{"formula": "InZn8Y2Na", "sg": "Pmm2, No. 25", "xc": "DFT (PBE)", "lattice constant a [Å]": 4.489, "lattice constant b [Å]": 6.686, "lattice constant c [Å]": 7.771, "density [g/cm³]": 5.971, "mean distance to the nearest neighbour [Å]": 2.741, "shortest distance from Zn to its first shell of neighbours [Å]": 2.578}
{"formula": "ordered ZnS0.5Se0.5", "sg": "P3m1, No. 156", "case": "+1.5% biaxial strain parallel to (0001), zero out-of-plane strain", "xc": "DFT (PBE)", "computed band gap [eV]": 1.64}
{"formula": "Pb2SnSi3Ge6", "sg": "P31m, No. 157", "case": "biaxially strained by -1.6% in the (0001) plane", "xc": "DFT (r2SCAN)", "energy relative to the unstrained cell [meV/atom]": 6.266, "mean in-plane stress, positive in tension [GPa]": -2.493}
{"formula": "NbTaSe3", "sg": "P21/m, No. 11", "case": "4 GPa", "xc": "DFT (PBE)", "longest distance from Se to its first shell of neighbours [Å]": 2.891, "change in volume [%]": -4.780}
{"formula": "ordered WS0.5Se1.5", "sg": "P3m1, No. 156", "xc": "DFT (LDA)", "hole mass (harmonic mean over directions) [m_e]": 0.799}
{"formula": "Nb4NaO5F", "sg": "P4/mmm, No. 123", "case": "biaxially strained by -1% in the (001) plane", "xc": "DFT (PBEsol)", "density of states within about 0.4 eV of the Fermi level [states/eV per atom]": 0.238, "energy relative to the unstrained cell [meV/atom]": 4.605, "mean in-plane stress, positive in tension [GPa]": -5.473}
{"formula": "Ga4YN5", "sg": "Immm, No. 71", "xc": "DFT (PBE)", "volume [Å³/atom]": 10.9}
{"formula": "V2YLaO6", "sg": "P-3m1, No. 164", "case": "spins antiparallel between neighbouring (0001) planes", "xc": "DFT (PBE)", "largest spin moment on one atom [μB]": 1.644}
{"formula": "3C-SiC", "sg": "F-43m, No. 216", "xc": "DFT (PBE)", "computed smallest direct gap [eV]": 4.527, "observed": "smallest direct gap 6.0 eV (3C, 298 K)"}
{"formula": "tetragonal TiBaO3", "case": "4 GPa", "xc": "DFT (PBE)", "density [g/cm³]": 5.960, "mean distance to the nearest neighbour [Å]": 2.095, "shortest distance from Ti to another atom [Å]": 1.841, "observed": "TiBaO3 (P4mm) at ambient pressure: density 6.017 g/cm³ (theoretical (fully dense) density)"}
{"formula": "Ni6PtRuSi8", "sg": "Pm, No. 6", "xc": "DFT (PBEsol)", "formation energy [eV/atom]": -0.61}
{"formula": "ordered Hg0.5Zn0.5S", "sg": "P63mc, No. 186", "xc": "DFT (PBE)", "volume [Å³/atom]": 23.4}
{"formula": "MnCl2", "sg": "C2/m, No. 12", "case": "+2% strain along [100], no Poisson relaxation", "xc": "rev-vdW-DF2", "magnetic moment [μB/atom]": 0.00}
{"formula": "CaTiO2S", "sg": "P4/mmm", "xc": "B3LYP", "computed band gap [eV]": 2.48}
{"formula": "PbMgO3", "sg": "Pnma, No. 62", "case": "5 GPa", "xc": "r2SCAN+D3(BJ)", "remark": "doubtful: it includes the strain energy of another functional's geometry", "enthalpy relative to the R3c structure [meV/atom]": 115.8}
{"formula": "In2PCl", "sg": "Pmn21, No. 31", "xc": "HSE06@PBE", "computed smallest direct gap [eV]": 0.871}
{"formula": "α-PbO2-type SnO2", "sg": "Pbcn", "xc": "hybrid DFT (HSE06)", "computed band gap [eV]": 3.02, "observed": "SnO2 (Pbcn): band gap 3.74 eV (film, optical transmission)"}
{"formula": "FeSr2O3F", "sg": "P4/nmm, No. 129", "case": "biaxially strained by +0.5% in the (001) plane", "xc": "DFT (r2SCAN)", "magnetic moment [μB/atom]": 0.68}
{"formula": "RuAlO3", "sg": "Pm-3m, No. 221", "xc": "DFT (r2SCAN)", "remark": "not the ground state", "formation energy [eV/atom]": -1.42}
{"formula": "wurtzite GaAs", "sg": "P63mc, No. 186", "case": "+3% biaxial strain parallel to (0001), zero out-of-plane strain", "xc": "PBEsol+D3", "lowest optical phonon at the zone centre (negative if imaginary) [cm⁻¹]": 53.21}
{"formula": "AgIn2Sr", "sg": "P4/mmm, No. 123", "xc": "DFT (PBE)", "density of states within about 0.2 eV of the Fermi level [states/eV per atom]": 0.360, "mean Fermi velocity [10⁵ m/s]": 6.982}
{"formula": "Zn3CuO4", "sg": "P3m1, No. 156", "case": "in the unit cell of CdZn3O4", "xc": "PBE+U+D3(BJ)", "remark": "doubtful: the run may have ended in a false, metastable or unconverged electronic or spin state", "magnetic moment [μB/atom]": 0.00}
{"formula": "HfPbO3", "sg": "Amm2, No. 38", "case": "biaxially strained by +2.4% in the (100) plane", "xc": "DFT (PBEsol)", "electron effective mass [m_e]": 0.35}
{"formula": "BaCuIrAs2", "sg": "I-4m2", "xc": "DFT (PBE)", "formation energy [eV/atom]": -0.49}
{"formula": "ordered InP0.5As0.5", "sg": "R3m, No. 160", "xc": "DFT (PBE)", "density [g/cm³]": 4.973, "mean distance to the nearest neighbour [Å]": 2.608, "lattice constant a [Å]": 4.294, "lattice constant c [Å]": 21.05, "shortest distance from In to another atom [Å]": 2.584}
{"formula": "ordered Ge0.75Si0.25", "sg": "P3m1, No. 156", "case": "biaxially strained by -1.2% in the (0001) plane", "xc": "DFT (PBEsol)", "volume [Å³/atom]": 21.7}
{"formula": "SnGe3Si2N8", "sg": "Pm, No. 6", "case": "+0.8% axial strain in the [010] direction", "xc": "HSE06@PBE", "computed smallest direct gap [eV]": 3.612}
{"formula": "ordered MoSe0.5Te1.5", "sg": "P3m1, No. 156", "case": "-1% axial strain in the [11-20] direction", "xc": "PET-MAD-S 1.6+D3(BJ) (machine-learned potential)", "remark": "without LO-TO splitting", "highest zone-center phonon [cm-1]": 315}
{"formula": "ordered Zr0.5Ti0.5H2", "sg": "C2/m, No. 12", "case": "biaxially strained by -3% in the (001) plane", "xc": "DFT (PBE)", "longest distance from Zr to its first shell of neighbours [Å]": 2.124, "strain normal to the (001) plane [%]": 4.668}
{"formula": "Ge2BiSbSe5", "sg": "R3m, No. 160", "xc": "optB88-vdW", "formation energy [eV/atom]": -0.28}
{"formula": "AlB3N4", "sg": "Pm, No. 6", "case": "-1% axial strain in the [100] direction", "xc": "HSE06@PBE", "computed smallest direct gap [eV]": 4.976}
{"formula": "Ba2TiPbO6", "sg": "Amm2", "case": "-4.5% uniaxial strain along [100]", "xc": "DFT (PBEsol)", "lattice constant a [Å]": 7.753, "lattice constant b [Å]": 6.026, "lattice constant c [Å]": 6.125, "density [g/cm³]": 7.263, "mean distance to the nearest neighbour [Å]": 2.095, "shortest distance from Ti to its first shell of neighbours [Å]": 1.808}